Calculated properties

1. Fe3Ni3Pt2 (Fmmm): r²SCAN calculated band gap 0.00 eV
2. BaS3Te (Pnma): DD-r2SCANH with spin-orbit coupling calculated band gap 3.04 eV
3. BiGaTeO6 (P312): r2SCAN+rVV10 calculated band gap 2.83 eV [experiment: band gap 3.49 eV (298 K, UV-vis diffuse reflectance)]
4. CaCu2Zn3 (P6/mmm): r²SCAN calculated band gap 0.00 eV
5. beta-CsBiS2 (P21/c): r2SCAN+rVV10 calculated band gap 1.93 eV [experiment: band gap 1.43 eV (β, CsSbS2 type)]
6. Ag2CdS4Sn (I-42m): r2SCAN+rVV10 calculated band gap 0.61 eV
7. hexagonal Li2O2: HSE06 calculated band gap 4.69 eV [experiment: optical gap 3.0 eV (powder, 295 K, UV/Vis diffuse reflectance)]
8. As12Ge8P4WZn7 (P1): HSE06 calculated band gap 0.46 eV